MS2 gives B2AlP2As in #119 a calculated minimum direct band gap of 1.222 eV. r2SCANh gives double perovskite LiLa2NbO6 a calculated minimum direct band gap of 5.015 eV. HSE06+D3 gives HOF in P212121 (at 2 GPa) a calculated minimum direct band gap of 6.439 eV. HSE06 predicts that ordered ZnS0.8Se0.2 in #44 has a calculated minimum direct band gap of 2.988 eV. SOGGA11-X gives AgHg2AlS4 in #121 a calculated minimum direct band gap of 3.372 eV. HSE06 gives ordered Ga0.5Al0.5N in #160 (+1% biaxial strain in the (10-10) plane) a calculated minimum direct band gap of 3.725 eV. r2SCAN predicts that SnBr2 in #12 (on the lattice of SnCl2) has a calculated minimum direct band gap of 1.894 eV. In experiments on unstrained SnBr2 (Pnma), the band gap is 3.4 eV (powder, 300 K, diffuse reflectance). PBEsol0 gives KIrS2 in P-3m1 (on the lattice of KIrSe2) a calculated minimum direct band gap of 3.138 eV. DD-r2SCANH gives PdPbF6 in #166 a calculated minimum direct band gap of 4.890 eV. vdW-DF3-opt2 predicts that GaAl2P3 in #44 (at 8 GPa) has a calculated minimum direct band gap of 1.747 eV. AM05 gives rock-salt AlN (-3.6% biaxial strain in the (001) plane) a calculated minimum direct band gap of 6.014 eV. Experiment gives AlN (F-43m) a smallest direct gap of 5.93 eV (film, spectroscopic ellipsometry). HSE06 gives CdBiSbTe in #160 (on the lattice of CdInSbTe) a calculated minimum direct band gap of 0.771 eV. revTPSS gives KAlSiO4 in #82 a calculated minimum direct band gap of 4.971 eV. HSE06 gives Ag2MgHgF6 in #148 a calculated minimum direct band gap of 3.009 eV. DD-r2SCANH gives K5CuO2Te in #123 a calculated minimum direct band gap of 3.814 eV. HSE06 predicts that B2AsSb in #115 (-2.25% uniaxial strain along [001], other dimensions held) has a calculated minimum direct band gap of 1.305 eV. r2SCAN gives MgCdHg2Te4 in #121 a calculated minimum direct band gap of 0.696 eV. DD-PBE0 gives Rb2PbZnF6 in #225 (at 2.5 GPa) a calculated minimum direct band gap of 8.217 eV. mBJ predicts that KZnSb in #194 has a calculated minimum direct band gap of 1.494 eV. PBEsol gives B5P2AsBi2 in #5 a calculated minimum direct band gap of 1.392 eV. rMS-RPBEl predicts that BaCdOSe in P63mc (+1.5% biaxial strain in the (0001) plane, other dimensions held) has a calculated minimum direct band gap of 1.795 eV. r2SCAN gives rhombohedral Al4C3 in R-3m (+1% biaxial strain in the (10-10) plane) a calculated minimum direct band gap of 2.369 eV. HSE06 gives rhombohedral BaTiO3 (-0.8% uniaxial strain along [1-100]) a calculated minimum direct band gap of 4.038 eV. Experimentally, unstrained BaTiO3 (tetragonal, P4mm) has a smallest direct gap of 3.05 eV (single crystal, 298 K, from k^2 extrapolation, optical absorption edge). HSE06 gives Pb2ZnSnTe4 in #166 (on the lattice of Pb2CdSnTe4) (remark: doubtful) a calculated minimum direct band gap of 0.761 eV. PBEsol predicts that Sc3InN4 in Pmmm (-2.4% biaxial strain in the (010) plane) has a calculated minimum direct band gap of 0.639 eV. PBEsol gives HfTiN2S in #107 (+1% biaxial strain in the (001) plane) a calculated minimum direct band gap of 0.583 eV. HSE06 predicts that LaNbO4 in #88 (-1.5% uniaxial strain along [001]) has a calculated minimum direct band gap of 5.814 eV. In experiments on unstrained LaNbO4 (monoclinic fergusonite, C2/c), the band gap is 4.35 eV (powder, UV-vis diffuse reflectance). GAM gives CsNbCl6 in #148 (at 8 GPa) a calculated minimum direct band gap of 2.252 eV. RS-DDH predicts that Sr2HgO2Br2 in #12 has a calculated minimum direct band gap of 5.848 eV. PBEsol gives AlSb in F-43m (-1.2% biaxial strain in the (001) plane) a calculated minimum direct band gap of 1.498 eV. When unstrained AlSb (F-43m) is measured, the smallest direct gap is 2.3 eV. TASK gives BiP3 in #146 a calculated minimum direct band gap of 1.084 eV. DD-PBE0 gives AuAlS2 in #72 a calculated minimum direct band gap of 2.521 eV.